First-principles data

At the PBE level, Ta2O5 in Pmmn (-2.25% uniaxial strain along [010], other dimensions held) shows a directionally averaged hole effective mass (harmonic mean) of 2.271 m0, an energy difference ΔE with respect to the unstrained lattice of 7.765 meV per atom and a uniaxial normal stress (compression negative) of -7.878 GPa. According to non-SCC DFTB (tight binding), w-boron nitride in No. 186 (shear strain of +1.12% between the [1-100] and [11-20] directions) (remark: without LO-TO splitting) has a maximum zone-center phonon frequency (no LO-TO splitting) of 963 1/cm. Experimentally, unstrained BN (hexagonal, AA' stacking, P63/mmc) has a highest zone-centre phonon of 1367 cm⁻¹ (infrared spectroscopy).